Simulation summary

CsKHgGe (cesium potassium mercury germanide) (space group Pbcm) was studied in r2SCAN+rVV10, where its E_f equals -0.26 eV per atom.
Within r2SCAN+rVV10, the (210) facet of Zn₂Sn₂As₃P (space group C2) is found to have a surface energy per unit area of 0.88 J m⁻².
GaAlGeSiAs₂ (space group P3m1) was studied in HSE06 with spin-orbit coupling where it matters, over all directions, where its me* equals 0.35 mₑ.
YCo₂Si₂ (yttrium cobalt silicide) (space group I4/mmm) was studied in phonons alone in r2SCAN, at 300 K, where its electron mean free path λ at 300 K (r2SCAN) equals 13.1 nm.
Cu3Cd6In3Sn2S14 (space group P1) was studied in HSE06, where its calculated minimum direct energy gap equals 1.71 eV.
As measured, MnSe (F-43m) has a volume of 24.64 Å³/atom (diffraction). Within r2SCAN, at 300 K with vibrations, zincblende MnSe is found to have an equilibrium volume at 300 K (r2SCAN + phonons) of 25.01 Å³/atom.
Within GGA-PBEsol, CoNi₂Si₆ (cobalt nickel silicide) (space group Immm) is found to have a bulk resistivity at room temperature of 6.8 uOhm cm.
Within HSE06, In₆WO₁₂ (indium tungsten oxide) (space group R-3) is found to have a calculated band gap of 3.70 eV.
Within r²SCAN, LiVS₂ (lithium vanadium sulfide) (space group P31m) is found to have a density ρ of 3.19 g/cm^3 and a cohesive energy of 4.41 eV per atom.
Within r2SCAN+rVV10, AgAlSe₂ (silver aluminum selenide) (space group P2₁3) is found to have a net magnetic moment μ of 0.00 μB/atom.
CaZr3S6 (space group C2/m) was studied in r2SCAN+rVV10, where its E_f equals -1.98 eV per atom.
Within r²SCAN, MgMo₂N₃ (magnesium molybdenum nitride) (space group P6₃/mmc) is found to have a calculated band gap of 0.00 eV.
BeCN₂ (space group Cmc2₁) was studied in r²SCAN, where its density ρ equals 2.70 g/cm^3, its ΔE vs. competing phases equals -82 meV/atom and its cohesive energy equals 5.84 eV per atom.
Within r²SCAN, Ni2Te (space group P63/mmc) is found to have a bulk modulus B0 of 124 GPa.
Within r²SCAN, LiMoO2 (space group P-1) is found to have a lattice thermal conductivity along the a axis at 300 K from the Boltzmann transport equation with r2SCAN of 9.51 W/(m·K), a κ_lat,b (300 K, BTE, r2SCAN) of 8.13 W/(m·K), a κph ∥ c (300 K, BTE, r2SCAN) of 4.22 W/(m·K), a phonon mean free path at 50% cumulative lattice thermal conductivity at 300 K (BTE, r2SCAN) of 27.8 nm, an isotropic average of the lattice thermal conductivity tensor at 300 K without isotopic disorder (phonon Boltzmann equation, r2SCAN meta-GGA) of 7.22 W/(m·K) and a four-phonon scattering fraction for heat-carrying modes at 300 K from the Boltzmann transport equation with r2SCAN of 14.0 %.
Within optB86b-vdW, Sb₂Te₂I (space group I4/mmm) is found to have a net magnetic moment μ of 0.00 μB/atom.
Within HSE06, Sr2Bi2O5 (space group P21/m) is found to have a lattice thermal conductivity (LTC) along the highest-LTC direction, HSE06-BTE, 300 K of 3.00 W/(m·K).
Within LDA, CdO2 (space group Pnnm) is found to have a volume of 12.1 Å³/atom.
CuFe₂InSe₄ (copper iron indium selenide) (space group I-42m) was studied in PBEsol+U, on the structure from r2SCAN+U, of the electrons alone, at long wavelengths, where its birefringence equals 0.126 and its refractive index (RI) equals 3.107.
AlTiTaO₆ (aluminum titanium tantalum oxide) (space group P4₂nm) was studied in BEEF-vdW, where its volume equals 10.6 Å³/atom.
YSi3 (space group I4/mmm) was studied in anisotropic Eliashberg theory in r2SCAN, where its anisotropic Eliashberg Tc (r2SCAN, with any spin-orbit correction) equals 3.7 K.
Within HSE06, AlSbO₄ (space group P2/c) is found to have a calculated minimum direct energy gap of 4.31 eV, a density ρ of 5.92 g/cm^3 and a ΔE vs. competing phases of 14 meV/atom.
AgBiS2 (space group R-3m) was studied in r2SCAN, of the electrons alone, at long wavelengths, where its birefringence equals 0.472 and its refractive index (RI) equals 3.826.
Within r²SCAN, the (20-21) facet of Rb-Ag-Au compound RbAg₃Au₂ (space group P6/mmm) is found to have a surface energy per unit area of 0.64 J m⁻².